How well do first-principles methods describe SbO2IF8 (P21/c)?

Volume. Calculations give 13.77 Å³/atom with r²SCAN+D3(BJ)-ATM, 13.36 Å³/atom with PET-MAD-S 1.6+D3(BJ) (machine-learned potential), 14.28 Å³/atom with HSE06+D3(BJ), 14 Å³/atom with rVV10 and 11.91 Å³/atom with LDA. Experiment gives 14.60 Å³/atom (diffraction).